According to DFT (PBEsol), BaSrTi$_2$O$_6$ (space group No. 99) has an average volume per atom of 12.3 A^3/atom.

In the lab, MoSSe (P3m1) shows a highest zone-centre phonon of 442 cm⁻¹ (film, 1 layer, 10 K, Raman). At the PBE+D3(BJ) level, MoSSe (space group No. 186) (+0.8% biaxial strain parallel to (0001)) (remark: without LO-TO splitting) shows a highest Γ-point phonon frequency of 435 cm-1.

At the rev-vdW-DF2 level, GeSn$_2$C$_2$ (space group No. 44) (P = 1 GPa) shows a maximum first-shell bond length around carbon of 1.886 Å and a relative volume variation of -1.646 %.

At the DFT-LDA level, NaLi$_5$Bi$_2$ (space group No. 156) shows a Θ$_D$ (elastic) of 249.3 K.

According to MACE-MPA-0 (machine-learned potential), Cr$_6$CdGe (space group No. 200) (+0.8% biaxial strain parallel to (001)) has an average volume per atom of 13.0 A^3/atom.

At the PBE+U level, LiEuRh (space group No. 62) shows a maximum local spin moment of 6.730 μ_B.

According to GFN1-xTB (tight binding), CuPt-ordered In2PAs (space group R3m) has an average volume per atom of 27.3 A^3/atom.

According to DFT (PBE), Li2AuGa (space group F-43m) (remark: without LO-TO splitting) has a highest Γ-point phonon frequency of 382 cm-1.